Simulation summary

Au6CuAl2 in C2/m | EAM (force field) (remark: without LO-TO splitting) | highest optical phonon frequency at Γ 236 cm-1
PdNi6Si4 in P3m1 | r2SCAN-L | density of states within about 0.4 eV of the Fermi energy 0.503 states/eV per atom
MnCdS2 in P-4m2, at the lattice parameters of MnCoS2 | DFT-HSE06 | magnetic moment 1.25 μB per atom
LaPtAl in C2/m | MACE-MPA-0 (machine-learned potential) | mean atomic volume 23.7 Å3/atom
GaS in R-3m, at a pressure of 2 GPa | r2SCANh | calculated E_g 2.29 eV [expt.: GaS (3-layer polytype, R-3m): band gap 2.55 eV (film, room-temperature photoluminescence)]
SrHfO3 in Cmcm | DFT-PBEsol | ΔE_f -3.51 eV atom⁻¹ [expt.: SrHfO3 (monoclinic): formation enthalpy -1783.6 kJ/mol, or -3.6972 eV/atom (298 K)]
Cs2IrF6 in Fm-3m, +1% isotropic strain within the (111) plane | TM | maximum atom-resolved spin moment 0.726 μB
ordered Sn0.125Si0.875C in R3m | PET-MAD-S 1.6 (machine-learned potential) | mean atomic volume 11.1 Å3/atom
Sb4MnSe8 in R-3m, (0001) plane strained biaxially by +2.4%, remaining dimensions unchanged | DFT-HSE06 | calculated E_g 0.00 eV
Hf2CSb in P6_3/mmc | DFT-HSE06 (remark: without LO-TO splitting) | highest optical phonon frequency at Γ 579 cm-1
Kr in P6_3/mmc | r2SCAN+D3(BJ)-ATM+SOC | mean atomic volume 46.7 Å3/atom
ordered CrSeCl0.5I0.5 in Pmm2, (001) plane strained biaxially by +3%, remaining dimensions unchanged | rev-vdW-DF2 | magnetic moment 1.00 μB per atom
Y2Fe2In in Cmmm, +0.8% isotropic strain within the (010) plane | DFT-r2SCAN | distance from iron to the furthest atom in its first coordination sphere 2.105 angstrom | lattice strain perpendicular to the (010) planes -0.807 %
L12 TiNi3 in Pm-3m | DFT-HSE06 (remark: doubtful: it includes the strain energy of another functional's geometry) | ΔE (vs. P63/mmc phase) 19.77 meV per atom
NaCrTe2 in R-3m | DFT (LDA) | maximum atom-resolved spin moment 3.074 μB
ordered Zr0.5Ti0.5Se1.5Te0.5 in Cm | DFT-HSE06 (remark: doubtful: it includes the strain energy of another functional's geometry) | ΔE_f -1.29 eV atom⁻¹